Computed values

In8Zn5HgPbSe20 [I-4, #82] / r2SCAN+rVV10 / cell volume per atom: 26.9 Å³ per atom
KF [Fm-3m, #225] / r²SCAN / cell volume per atom: 18.8 Å³ per atom [experimental value: volume = 19.11 Å³/atom (diffraction)]